When Ga$_2$GeS (space group No. 115) is calculated with DFT-r2SCAN, the binding energy of a hydrogen-like donor is 7.7 meV, the orbital radius of a hydrogen-like donor is 59.0 Å and the static permittivity that screens a point charge is 15.8.
When La$_2$TiIrO$_6$ (space group No. 14) is calculated with DFT-r2SCAN, the density is 8.08 g/cm³, the energy above competing phases is 202 meV/atom and the cohesive energy is 6.55 eV/atom.
When Y$_2$Ge$_3$O$_9$ (space group No. 176) is calculated with DFT-r2SCAN, the shear modulus is 11 GPa and the Young's modulus is 33 GPa.
We ran DFT-r2SCAN on TaSi$_4$N$_7$ (space group No. 216) and found that its energy of formation is -1.08 eV/atom.
We ran r2SCAN+rVV10 on Li$_{11}$Hg$_4$Sn$_4$SbTe$_{20}$ (space group No. 82) and found that its shear modulus is 10 GPa and its Young's modulus is 27 GPa.
When TaSn$_2$ (space group No. 70) is calculated with DFT-PBEsol, the shear modulus is 56 GPa and the Young's modulus is 144 GPa.
When BiSc$_2$SbO$_6$ (space group No. 146) is calculated with DFT-r2SCAN, the volume is 14.6 Å³/atom.
We ran DFT-r2SCAN on Mg2NCl (space group R-3m) and found that its net moment is 0.00 μB/atom.
We ran DFT-r2SCAN on the samarium aluminate perovskite (012) surface and found that its surface energy is 1.76 J/m2.
When the ramsdellite manganese dioxide (100) surface is calculated with the study of adsorption in HSE06 (starting from r2SCAN's structures), the adsorption energy of H by HSE06 is -2.40 eV.
When Ni$_2$Ir$_3$Ge$_3$ (space group No. 55) is calculated with DFT-PBEsol, the energy of formation is -0.17 eV/atom.
When Ti$_6$Hg$_2$C$_5$ (space group No. 194) is calculated with r2SCAN+rVV10, the volume is 12.5 Å³/atom.
When Hf11Sn2N10 (space group P63/mmc) is calculated with DFT-r2SCAN, the calculated band gap is 0.00 eV.
In experiments on SiS2 (Ibam), the volume is 24.65 Å³/atom (diffraction). When silicon disulfide (space group No. 122) is calculated with DFT-HSE06, the volume is 70.0 Å³/atom.
We ran r2SCAN+rVV10 on the Ba$_3$ScSb$_3$ (001) surface (space group No. 64) and found that its surface energy is 0.42 J/m2.
When Mn2Rh3Bi (space group P-3m1) is calculated with DFT-r2SCAN, the net moment is 1.67 μB/atom.